| Formula | Space group | Case | Functional | Remark | Result | expt. |
|---|---|---|---|---|---|---|
| ordered InTe$_{0.5}$Se$_{0.5}$ | R3m, No. 160 | - | PBE+D3(BJ) | - | E$_{form}$ -0.36 eV atom⁻¹ | - |
| ordered MoS$_{1.75}$Se$_{0.25}$ | Pm, No. 6 | - | PBE+D3(BJ) | - | E$_{form}$ -0.96 eV atom⁻¹ | - |
| Pb2HfTiO6 | P4mm | - | PBE | doubtful | electron effective mass 0.87 mₑ | - |
| HfZrS$_2$Se$_2$ | P-3m1, No. 164 | uniaxial [1-100] strain of +3% | r2SCAN+rVV10 | - | lowest zone-center optical phonon frequency (negative if imaginary) 24.75 1/cm | - |
| ordered Ga$_{0.5}$Al$_{0.5}$Sb | R3m, No. 160 | - | GLLB-SC | - | electron effective mass 0.03 mₑ | - |
| Li$_3$Fe$_2$F$_7$ | C2/c, No. 15 | - | r2SCAN | - | net magnetization 0.00 μB per atom | - |
| Zr$_3$GeO$_8$ | Cmmm, No. 65 | - | PBE | - | computed direct gap E$_g$,dir 2.257 eV | - |
| InGa5S6 | Cm | - | PBE+D3(BJ) | - | harmonic average of the effective mass of holes over crystal directions 0.376 mₑ | - |
| Pb2ZrTiO6 | I4/m | - | MACE-MPA-0 (machine-learned potential) | without LO-TO splitting | maximum zone-center phonon frequency (no LO-TO splitting) 750 1/cm | - |
| ordered Ga$_{0.25}$Al$_{0.75}$N | P3m1, No. 156 | biaxial ε$_∥$ = -0.5%, (0001) plane | PBEsol | - | static k value 8.9 | - |
| ZrTaVSi$_6$ | P2, No. 3 | uniaxial [010] strain of +1.5% | r2SCAN | - | density of electronic states g(E) within roughly 0.2 eV on either side of the Fermi level 0.267 states/eV per atom; energy difference ΔE with respect to the unstrained lattice 4.005 meV/atom; applied uniaxial stress (σ > 0 for tension) 5.947 GPa | - |
| In$_4$Al$_2$P$_3$As$_3$ | Cm, No. 8 | - | PBEsol | without LO-TO splitting | maximum zone-center phonon frequency (no LO-TO splitting) 388 1/cm | - |
| Li$_2$AgIn | Fm-3m, No. 225 | - | PBEsol | - | atomic volume 16.4 Å³/atom | Li2AgIn (F-43m): volume = 17.74 Å³/atom (diffraction) |
| huntite-type LaFe$_3$B$_4$O$_{12}$ | - | biaxial ε$_∥$ = +0.75%, (0001) plane | rSCAN | not the ground state | computed band gap 1.47 eV | - |
| ordered W$_{0.75}$Mo$_{0.25}$O$_3$ | P4, No. 75 | biaxial ε$_∥$ = -2.4%, (100) plane | PBEsol | - | atomic volume 13.0 Å³/atom | - |
| C | - | two-dimensional structure, under an in-plane biaxial strain of -0.8% | SCAN | doubtful | work function 4.16 eV | - |
| GeBiSbSe$_4$ | - | two-dimensional structure, under an in-plane biaxial strain of +1.2% | PBEsol | doubtful | work function 5.71 eV | - |
| MoS$_2$ | - | two-dimensional structure | PBEsol | - | mean distance to the closest neighbouring atom 2.391 Å; geometric thickness (center to center of the outermost atoms) 3.117 Å; unit cell dimension a 3.141 Å; mean bond length between the S site and its 3 nearest neighbours 2.391 Å | - |
| HfWN$_2$ | P4/mmm, No. 123 | - | PW91 | - | density of electronic states g(E) within roughly 0.2 eV on either side of the Fermi level 0.508 states/eV per atom; average electron speed at the Fermi level 6.082 10⁵ m/s | - |
| InAlGa2O6 | Cm | +2.4% uniaxial strain along [100] | PBEsol | - | energy difference ΔE with respect to the unstrained lattice 1.045 meV/atom; applied uniaxial stress (σ > 0 for tension) 1.191 GPa | - |
| TaW$_3$C$_2$ | P6$_3$/mmc, No. 194 | - | SevenNet-0 (machine-learned potential) | - | K$_0$ 181 GPa | - |
| LaNi$_3$ | R-3m, No. 166 | uniaxial [1-100] strain of +1% | PET-OMat-S (machine-learned potential) | - | atomic volume 15.3 Å³/atom | unstrained LaNi3 (R-3m): volume = 15.56 Å³/atom (diffraction) |
| Sb$_2$PAs | P-4m2, No. 115 | - | PBEsol | - | computed band gap 0.00 eV | - |
| ZrTaC$_2$ | P4/mmm, No. 123 | biaxial ε$_∥$ = +1.6%, (001) plane | PBE | - | atomic volume 12.3 Å³/atom | - |
| Y$_3$SbTe$_6$ | - | two-dimensional structure | PET-MAD-S 1.6+D3(BJ) (machine-learned potential) | - | E$_{form}$ -1.23 eV atom⁻¹ | - |
| GeZrO3 | Pm-3m | - | PBEsol | - | E$_{form}$ -2.09 eV atom⁻¹ | - |
| Mo2Ta2CN3 | P3m1 | - | MACE-MPA-0 (machine-learned potential) | - | G$_H$ 132.3 GPa; isotropic Young's modulus in the Voigt–Reuss–Hill (VRH) scheme 353.0 GPa; elastic constant C$_{11}$ 550.8 GPa; elastic constant C$_{12}$ 248.8 GPa; elastic constant C$_{13}$ 236.8 GPa; elastic constant C$_{33}$ 657.8 GPa | - |
| KBSi2O6 | P212121 | at 4.5 GPa | PET-OMAD-S+D3(BJ) (machine-learned potential) | - | atomic volume 11.2 Å³/atom | KBSi2O6 (P212121) at ambient pressure: volume = 12.23 Å³/atom (diffraction) |
| NbNO | I4$_1$md, No. 109 | biaxial ε$_∥$ = +3%, (001) plane | PET-MAD-S 1.6 (machine-learned potential) | - | energy difference ΔE with respect to the unstrained lattice 23.63 meV/atom; average in-plane stress (σ$_{xx}$ + σ$_{yy}$)/2 (tensile > 0) 10.07 GPa | - |
| Ta3VO8 | P2/m | +2% biaxial strain in the (001) plane | LDA | - | density of electronic states g(E) within roughly 0.4 eV on either side of the Fermi level 0.508 states/eV per atom; electron spin polarization in an energy window around E$_F$ 31.18 %; largest local spin magnetic moment μ$_{spin}$ 1.683 μB | - |
| ordered Ge$_{0.75}$Si$_{0.25}$ | P3m1, No. 156 | - | HSE06 | - | computed band gap 0.59 eV | - |
| O3-NaCoO$_2$ | R-3m, No. 166 | - | HSE06 | - | computed band gap 4.01 eV | - |